First-principles data

crystal	space group	case	method	remark	mean atomic volume [Å3/atom]	experiment
ordered MoS$_{1.25}$Se$_{0.75}$	Cm, #8	-	GFN1-xTB (tight binding)	doubtful: it relaxed to a cell whose proportions differ from the given one's by over 8%	18.7	-
ordered Ga$_{0.5}$Al$_{0.5}$As	Pmn2$_{1}$, #31	-	GFN1-xTB (tight binding)	-	22.8	-
NiP$_{2}$SnSe$_{6}$	C2, #5	-	rev-vdW-DF2	-	24.2	-
monoclinic caustic soda	P2$_{1}$/m, #11	under uniaxial strain of -2% in the [100] direction	PET-OMat-S (machine-learned potential)	-	11.1	unstrained NaOH (P21/m): volume = 10.98 Å³/atom (diffraction)